Simulation summary

| Formula | Space group | System | Method | Remark | Result | experiment |
|---|---|---|---|---|---|---|
| ordered Mg0.2Hg0.8S | P3m1 | -1% uniaxial deformation along [1-100] | r²SCAN | - | E_strained − E_unstrained 0.367 meV atom⁻¹; tension-positive uniaxial stress -0.423 GPa | - |
| Co2AsO6 | P-31m | - | PET-OMat-S (machine-learned potential) | without LO-TO splitting | ω_max(Γ) 610 cm^-1 | - |
| intermetallic PtCo2PdNi4 | Pmmm | - | OFR2 | - | mean density of states in a window of roughly ±0.2 eV centred on EF 1.202 states/eV per atom; spin polarization near the Fermi level -74.35 %; largest single-site spin moment (m_max) 1.835 Bohr magnetons | - |
| HfTiNi2Si2 | R3m | -0.5% biaxial strain in the (0001) plane | HSE06 | - | volume 14.8 Å3/atom | - |
| cobalt zirconium nitride (CoZr4N5) | I4/m | ↑↓↑↓ spin stacking of (110) planes | HSE06 | - | calculated VBM–CBM gap 0.00 eV | - |
| cerium arsenide (CeAs5) | P21/m | pressurized to 4.5 GPa | PBEsol | - | a-axis length 4.622 angstrom; lattice parameter b 9.943 angstrom; unit-cell edge length c 5.694 angstrom; theoretical density 7.050 g/cm3; average nearest-neighbor distance ⟨dNN⟩ 2.526 angstrom; smallest first-neighbour distance of cerium 2.842 angstrom | - |
| yttrium indium aluminum arsenide (YIn2AlAs4) | I4/mmm | - | HSE06 | - | calculated VBM–CBM gap 0.00 eV | - |
| intermetallic MoPtGa | Cmmm | +1% uniaxial deformation along [100] | HSE06 | doubtful: it relaxed to a cell whose proportions differ from the given one's by over 8% | mean density of states in a window of roughly ±0.2 eV centred on EF 0.266 states/eV per atom; E_strained − E_unstrained 0.216 meV atom⁻¹; tension-positive uniaxial stress 0.395 GPa | - |
| cerium vanadate | C2/c | at the lattice parameters of CeNbO4 | HSE06 | - | largest single-site spin moment (m_max) 0.936 Bohr magnetons | - |
| lanthanum iron silicide (LaFeSi) | P4/nmm | (100)-plane biaxial strain: +1.5% | LDA | - | calculated VBM–CBM gap 0.00 eV | - |
| ScSiO | R-3m | - | optB88-vdW | - | volume 14.9 Å3/atom | - |
| Al3PAs2 | I-4m2 | at the lattice parameters of Ga3PAs2 | PBEsol | - | minimum optical phonon frequency ω_min at the Γ point (imaginary modes negative) 86.53 cm^-1 | - |
| NiSi2P3 | Cm | Cm order | MACE-MPA-0 (machine-learned potential) | - | enthalpy of formation -0.26 eV atom⁻¹ | - |
| calcium molybdenum nitride (CaMoN2) | Pmmn | - | PBEsol | - | mean density of states in a window of roughly ±0.2 eV centred on EF 0.353 states/eV per atom; polycrystalline shear modulus in the Voigt-Reuss-Hill approximation 86.79 GPa; E_Hill 220.8 GPa; VRH Poisson's ratio 0.272; longitudinal sound speed in the polycrystalline material 7.101 km/s; speed of sound (shear waves, polycrystal) 3.975 km/s | - |
| lanthanum zirconate | Fd-3m | - | HSE06 | - | volume 14.2 Å3/atom | volume 14.35 Å³/atom (diffraction) |
| HgPb3Se2Te2 | Cmmm | - | LDA | doubtful: it includes the strain energy of another functional's geometry | enthalpy of formation -0.30 eV atom⁻¹ | - |